Task: estimate the PBE0@PBE result for InAlSb2 (P3m1).
Answer: theoretical E_g (direct) 1.582 eV

Q: What does PBE give for HfMn4P2 (Pmn21)?
A: The ΔE_f is -0.71 eV per atom.

Task: estimate the PBEsol result for Sr2TiSnO6 (I4/m) (uniaxially strained by +1.5% along [001], zero transverse strain).
Answer: average nearest-neighbor distance 2.102 Å, minimum distance from Ti to its nearest neighbors 1.954 Å and maximum distance from Ti to its first-shell neighbors 1.989 Å

Task: estimate the r2SCAN+rVV10 result for CdGeSe2 (P-6m2).
Answer: density of states within about 0.2 eV of the Fermi energy 0.477 states/eV per atom

Q: What does PBEsol give for Sc2InAlN4 (R3m) (+0.5% (0001) biaxial strain)?
A: The strain perpendicular to the (0001) plane is -0.227 %.

Task: estimate the r2SCAN result for SbBN2 (R3m).
Answer: density 6.263 g/cc, average nearest-neighbor distance 1.729 Å, length of lattice vector a 2.890 Å, c lattice constant 17.66 Å and average distance from the Sb site to its 4 nearest neighbors 2.253 Å

Q: What does PBEsol give for Mg3CTe (Pm-3m) (-1.2% (001) biaxial strain) (remark: doubtful)?
A: The average electronic part of the relative permittivity is 12.12.

Task: estimate the SCAN result for YLuTa2O8 (P2).
Answer: mean atomic volume 12.0 A^3/atom

Q: What does PBE give for Li6NBr3 (I4/m) (input geometry with Cm symmetry)?
A: The mean atomic volume is 18.0 A^3/atom.
As measured, Li6NBr3 (Fm-3m) has a volume of 17.59 Å³/atom (diffraction).

Task: estimate the r2SCAN+rVV10 result for PbGe3Se4 (Pm) (remark: doubtful).
Answer: average electron effective mass 0.50 m_0

Task: estimate the PET-OMat-S (machine-learned potential) result for HgIn2Te4 (Aem2).
Answer: mean atomic volume 37.5 A^3/atom
As measured, HgIn2Te4 (I-4) has a volume of 33.81 Å³/atom (diffraction).

Task: estimate the PBEsol result for B20 nickel monosilicide (P213) (uniaxially strained by +2% along [001], zero transverse strain).
Answer: average nearest-neighbor distance 2.356 Å, minimum distance from Si to its nearest neighbors 2.356 Å and maximum distance from Si to its first-shell neighbors 2.455 Å

Q: What does LDA give for wurtzite magnesia (P63mc)?
A: The C13 is 97.87 GPa, the C33 is 127.6 GPa, the C44 is 62.48 GPa, the Poisson's ratio ν_H in the Hill approximation is 0.328, the polycrystalline longitudinal sound velocity is 8.023 km/s and the transverse wave speed c_T in a polycrystalline solid is 4.056 km/s.
Measurements on MgO (Fm-3m) find a longitudinal speed of sound of 9.71 km/s (298 K) and a transverse speed of sound of 5.76 km/s (293 K). Measurements on MgO (rock salt, Fm-3m) find a Poisson's ratio of 0.18 (293 K).

Q: What does PET-MAD-S 1.6 (machine-learned potential) give for In2Ga3As5 (R3m) (+2% (0001) biaxial strain)?
A: The mean atomic volume is 25.8 A^3/atom.

Q: What does MACE-MPA-0 (machine-learned potential) give for MoMnB2 (I41md) (remark: without LO-TO splitting)?
A: The highest Γ-point phonon frequency is 740 cm^-1.

Q: What does PBEsol give for ζ-Nb4C3 (uniaxial [11-20] strain of -1%) (remark: doubtful: the cells may differ in a second way, such as a distortion that only some of them made, so their differences needn't come from the stated change)?
A: The mean atomic volume is 12.2 A^3/atom.